First-principles data

| compound | symmetry | measured | theory | electronic permittivity in HSE06 |
|---|---|---|---|---|
| V2Si2O7 | P-1, triclinic | - | HSE06, on the structure from r2SCAN+U | 3.54 |
| lithium niobite (LiNbO2) | - | - | HSE06, on the structure from r2SCANh | 8.12 |
| CaLa2CoO6 | P21/c, monoclinic | - | HSE06, on the structure from r2SCAN+U | 5.04 |
| gittinsite (CaZrSi2O7) | - | - | HSE06, on the structure from r2SCAN+rVV10 | 3.05 |
| scheelite-type hafnium germanate | - | - | HSE06, on the structure from r2SCAN | 4.12 |
| HgTi(AsO4)2 | C2/m, monoclinic | - | HSE06, on the structure from r2SCAN | 3.50 |
| Hg2CdZnS4 | I-42m | - | HSE06, on the structure from r2SCAN+rVV10 | 6.34 |
| perrierite-type Sr4Ti5Si4O22 | C2/m, monoclinic | - | HSE06, on the structure from r2SCAN | 3.71 |
| NiBSe3 | C2/m, monoclinic | - | HSE06, on the structure from r2SCAN+rVV10 | 15.78 |
| Dy(OH)2Br | P21/m, monoclinic | - | HSE06, on the structure from r2SCANh | 3.49 |
| α-SnSe | Pnma | electronic permittivity = 18 (single crystal, along b, 295 K, far-infrared reflectance) | HSE06, on the structure from r2SCAN+rVV10 | 14.44 |
| ZnBeSe2 | I-42d, tetragonal | - | HSE06, on the structure from HSEsol | 5.86 |
| CdGe2O5 | P-1, triclinic | - | HSE06, on the structure from r2SCAN+rVV10 | 3.70 |
| MgSn2O5 | Cmcm, orthorhombic | - | HSE06, on the structure from r2SCAN+rVV10 | 3.36 |
| HfSiO4 | I41/amd | HfSiO4 (phase not stated): electronic permittivity = 3.8 | HSE06, on the structure from r2SCAN | 3.54 |
| double perovskite strontium aluminum niobate | - | - | HSE06, on the structure from r2SCANh | 4.04 |
| KTiTaO5 | Pnma, orthorhombic | - | HSE06, on the structure from r2SCANh | 3.69 |
| Zr2Se3S3 | Pm | - | HSE06, on the structure from r2SCAN+rVV10 | 7.39 |
| Ca3Ru2O9 | P-1 | - | HSE06, on the structure from r2SCAN | 4.45 |
| calcium diazide (Ca(N3)2) | Fddd, orthorhombic | - | HSE06, on the structure from r2SCANh | 2.93 |
| K2Hg3Ge2Se8 | Aea2, orthorhombic | - | HSE06, on the structure from r2SCAN | 5.56 |
| pseudocubic Si3P4 | P-43m | - | HSE06, on the structure from r2SCAN | 10.73 |
| GeVO4 | I41md, tetragonal | - | HSE06, on the structure from r2SCAN+U | 5.54 |
| LiTaO2 | P63/mmc | - | HSE06, on the structure from r2SCANh | 7.16 |
| Ca6TiO8 | Fm-3m, cubic | - | HSE06, on the structure from r2SCAN+rVV10 | 3.36 |
| Ba2ZnO3 | C2/c, monoclinic | - | HSE06, on the structure from r2SCAN | 3.79 |
| CsZnBr3 | Pnma, orthorhombic | - | HSE06, on the structure from r2SCAN+rVV10 | 3.07 |
| Hf3GeO8 | I-42m, tetragonal | - | HSE06, on the structure from r2SCAN | 4.27 |
| BaY2(SeO3)4 | P-1 | - | HSE06, on the structure from r2SCANh | 2.91 |
| CdBeS2 | I-42d, tetragonal | - | HSE06, on the structure from r2SCAN | 5.19 |
| caesium silver indium chloride double perovskite | - | - | HSE06, on the structure from r2SCAN | 3.21 |
| nickel tungsten oxide (NiWO4) | P2/c, monoclinic | - | HSE06, on the structure from r2SCAN+U | 4.94 |